First-principles data

According to r²SCAN+rVV10, SrPbGeS₄ (P2₁/m) has an E above hull of 20 meV per atom, a cohesive energy of the solid of 4.16 eV atom⁻¹, a ρ of 4.77 g cm⁻³ and an energy of formation including the spin-orbit interaction of -1.062 eV atom⁻¹. According to r²SCAN, YbPd2Si (Pnma) has a volume per atom of 17 Å^3/atom. As measured, it has a volume of 16.92 Å³/atom (298 K, diffraction). According to r²SCAN+rVV10, Tl3PaU3S8 (R-3m) has a magnitude of the Pa spin magnetic moment with spin-orbit coupling of 0.87 μB, a magnitude of the U spin magnetic moment with spin-orbit coupling of 2.36 μB and a total spin moment (SOC included) of 9.56 μB per formula unit. At the r²SCAN+rVV10 level, C₅H₉O₄PS (Pna2₁) shows a Bader volume averaged over C sites of 7.0 Å^3, a Bader volume averaged over H sites of 5.7 Å^3, a Bader volume averaged over P sites of 4.4 Å^3, a Bader volume averaged over O sites of 14.8 Å^3 and a Bader volume averaged over S sites of 36.0 Å^3. According to r²SCAN, beta-YF3-type gadolinium(III) fluoride has a calculated volume deformation potential of the minimum direct band gap of -6.37 eV, a logarithmic derivative of the magnetic moment with respect to volume of 0.01 and an inverse volume compressibility of 123 GPa. According to r²SCAN, Zr₄Cr₄Si₇ (I4/mmm) has a volume per atom of 15 Å^3/atom. According to r²SCAN, Y₅PdSe₄ (C2/m) has a G of 40.5 GPa, a modulus of elasticity of 103 GPa, a ν of 0.27, a ρ of 5.94 g cm⁻³, an inverse volume compressibility of 73.8 GPa and a universal elastic anisotropy (AU) of 0.83. According to r²SCAN, Y₆InAl₂ (Immm) has a G of 35.2 GPa, a modulus of elasticity of 86.7 GPa, a ν of 0.23, a ρ of 4.54 g cm⁻³, an inverse volume compressibility of 53.7 GPa and a universal elastic anisotropy (AU) of 0.21. At the r²SCAN level, Sc5MgZr2 (P-1) shows a dNN(Sc–Zr) of 2.94 angstrom, a dNN(Sc–Mg) of 3.05 angstrom and a shortest Sc–Sc bond length of 3.05 angstrom. According to r²SCAN, Pd3Pb2S2 (R-3m) (remark: metallic, and in good metals electrons carry most of the heat) has a B/G ratio of 2.90, a speed of sound (longitudinal) of 3.28 km/s, a transverse elastic wave velocity vt of 1.59 km/s, an average sound velocity of 1.79 km/s, a Debye temperature TD of 194 K and a lower limit of lattice thermal conductivity of 0.48 W/m·K. According to r²SCAN+rVV10, AlGeSe (R3̄m) has a DOS-weighted average of E − E_VBM over occupied Se 4p states of -4.20 eV. At the r²SCAN+U level, pyroxene LiGe₂VO₆ shows a largest sphere-integrated spin magnetic moment of 1.50 μB and a total energy of the lowest non-AM ordering minus that of the lowest AM ordering of -1.2 meV per magnetic atom. Experiment gives LiGe2VO6 (P21/c) an ordered moment of 1.14 μB (for V, roughly, by neutron diffraction). According to r²SCAN, Sr₃Ir₄Ge₄ (Immm) has a hyperbolic bandwidth of 0.00 eV and a ⟨ε2^inter⟩ (800–2500 nm) of 30. At the r²SCAN level, La2Ni4AuP3 (P-4m2) shows an absorptive part of the interband relative permittivity at 3 eV of 11 and an absorptive part of the interband relative permittivity at 5 eV of 9.0. At the r²SCAN level, La₅AgSn₂ (I4/mmm) shows a calculated SOC-corrected band gap of 0.00 eV. According to r²SCAN, Au₂SnGe (R3̄m) has an electron occupation of the 4s subshell per germanium atom of 1.8, a centroid of the occupied Ge 4s PDOS (EF = 0) of -8.26 eV, an electron occupation of the 4p subshell per germanium atom of 2.7 and a centroid of the occupied Ge 4p PDOS (EF = 0) of -3.65 eV.